Calculated properties

GeSi$_2$ (P$\bar{1}$), neutral vacancy on the Ge sublattice (V$_{Ge}$) (next to 2 Ge and 2 Si), 24-atom supercell / LAK (remark: doubtful) / net spin magnetization integrated over the cell 0.107 μB / maximum atom-resolved spin moment 0.026 μB
SiSe$_2$ (P3$_1$21) / PBEsol / average volume per atom 25 Å3/atom; vs measured: SiSe2 (Ibam): volume 28.28 Å³/atom (diffraction)
YCo$_2$Ge$_2$ (yttrium cobalt germanide) (I4/mmm), Pd substituting for Co (Pd$_{Co}$), 1 out of 10 / LAK (remark: doubtful: it includes the strain energy of another functional's geometry) / substitutional energy -0.4 eV
NaCl-type SnSe(110) surface, t$_{film}$ = 19.2 Å / HSE06 (remark: doubtful: the step to a band edge, which was taken from another method's bands, may not hold here) / calculated band gap 0.0 eV; vs measured: bulk SnSe (Pnma): band gap 0.9 eV (approximate)
rhombohedral GeSe(11$\bar{2}$0) surface, t$_{film}$ = 9.8 Å / HSE06@PBE / E$_{vac}$ − E$_{CBM}$ 4.0 eV; vs measured: GeSe (Pnma): electron affinity 4.27 eV (ionisation energy less the band gap)
W2C (Pbcn), (010) surface, 9.1 Å film / RPBE / electron work function 3.8 eV; vs measured: W2C (phase not stated): work function 4.58 eV (thermionic emission)
LiAg$_3$Cl$_4$ (lithium silver chloride) (Pm$\bar{3}$m) / PBEsol / ε$_∞$ (isotropic average) 4.861 / long-wavelength index of refraction (isotropic average) 2.205 / optical birefringence (extraordinary minus ordinary) 0.000
WRuO$_4$ (tungsten ruthenium oxide) (Cmmm), (100) surface, t$_{film}$ = 13.5 Å / PBEsol / average DOS within approximately ±0.2 eV of the Fermi level 0.554 states/eV per atom
zinc-blende InP(110) surface, t$_{film}$ = 8.3 Å / PBE / ionization potential 5.2 eV; vs measured: ionisation energy 5.69 eV (zincblende, (110) face, 300 K, photoemission)
GaAlNP (Cm) / PET-OMAD-S (machine-learned potential) / modulus of rigidity (Hill average) 59.11 GPa / E$_{Hill}$ 151.3 GPa
PtSSe (C2/m), neutral vacancy on the Se sublattice (V$_{Se}$), 36-atom cell, chemical potentials of the pure elements / PET-MAD-S 1.6 (machine-learned potential) (remark: doubtful: it includes the strain energy of another functional's geometry) / energy of formation 1.8 eV
HfTiS$_2$Se$_2$ (Pm), Bi substituting for Se (Bi$_{Se}$) (next to 1 Hf and 2 Ti), 1 out of 8 / PBE+D3(BJ) / lattice parameter a 5.955 Å / lattice constant b 3.522 Å / cell parameter along the c axis 6.156 Å / mean distance between the dopant and its 3 nearest neighbours 3.016 Å / ΔV/V (per-atom volumes) 1.222 %